DFT results

compound  symmetry  case  theory  remark  result  measured
MnP-type NiSi  Pnma  (001) surface, 11.0 Å film  DFT-PBEsol  -  mean distance to the closest neighbouring atom 2.260 Å; distance between the top and bottom atomic planes of the slab 9.578 Å; minimum interatomic distance 2.225 Å  -
MoP  P-6m2  (11-20) surface, 11.2 Å film  PW91  -  calculated band gap 0.0 eV  bulk MoP (P-6m2): band gap = 0 eV (a metal, no gap)
Ta2ZrSi6  C222, #21  -  PW91  -  near-Fermi-level density of states (DOS, window half-width ≈ 0.4 eV) 0.246 states/eV per atom  -
InAgAu3  P3m1, #156  (11-20) facet, slab thickness = 6.9 Å  DFT-PBEsol  -  work function φ 4.7 eV  -
nevskite (bismuth monoselenide)  -  neutral Se antisite on the Bi site (Se_{Bi}) (site 3 of 3), calculated in a cell of 36 atoms  HSEsol  doubtful: the step to a band edge, which was taken from another method's bands, may not hold here  calculated electronic gap between occupied and empty levels 0.000 eV  -
MoW2NbSe8  P3m1, #156  Sb incorporated on the W sublattice (Sb_{W}) (site 2 of 2), 1 of 8 replaced  r2SCAN+D3(BJ)  -  a 3.382 Å; lattice parameter c 25.81 Å; avg. dopant–NN distance (6 neighbors) 2.661 Å; volume change per atom 2.114 %  -
tungsten mononitride (WN)  P63mc, #186  -  WC  -  near-Fermi-level density of states (DOS, window half-width ≈ 0.4 eV) 0.655 states/eV per atom  -
In3P2As  P3m1, #156  Ru incorporated on the In sublattice (Ru_{In}) (next to 1 As and 3 P), 1 of 12 replaced  DFT-PBE  doubtful  total spin magnetic moment of the cell 0.100 Bohr magnetons; max. atomic spin moment ms 0.041 Bohr magnetons  -